Calculated properties

According to HSE06, Zn19Sn(CN2)20 (P1) has a calculated band gap E<sub>g</sub> of 4.1 eV.
According to DD-r2SCANH with spin-orbit coupling, LaCd3PSe3 (R3m) has a calculated band gap E<sub>g</sub> of 2.0 eV.
According to r2SCAN, LaBi2O4Cl (P4/mmm) has a calculated band gap E<sub>g</sub> of 1.7 eV. In experiments on LaBi2O4Cl (P21/c), the band gap is 2.79 eV (powder, optical absorption edge).
At the HSE06 level, CaMgTe<sub>2</sub> (P-3m1, No. 164) shows a calculated band gap E<sub>g</sub> of 2.2 eV.
According to r2SCAN+rVV10, ordered MoTe<sub>1.5</sub>Se<sub>0.5</sub> (P-6m2, No. 187) has a calculated band gap E<sub>g</sub> of 0.3 eV.
At the an optimally tuned hybrid with spin-orbit coupling level, LiSr<sub>3</sub>AlAs<sub>2</sub>Se<sub>2</sub> (P2/m, No. 10) shows a calculated band gap E<sub>g</sub> of 1.9 eV.
According to HSE06, HfGe<sub>7</sub>O<sub>16</sub> (Fmmm, No. 69) has a calculated band gap E<sub>g</sub> of 3.7 eV.
According to HSE06, copper(I) perrhenate (CuReO<sub>4</sub>) (P3<sub>1</sub>21, No. 152) has a calculated band gap E<sub>g</sub> of 2.6 eV.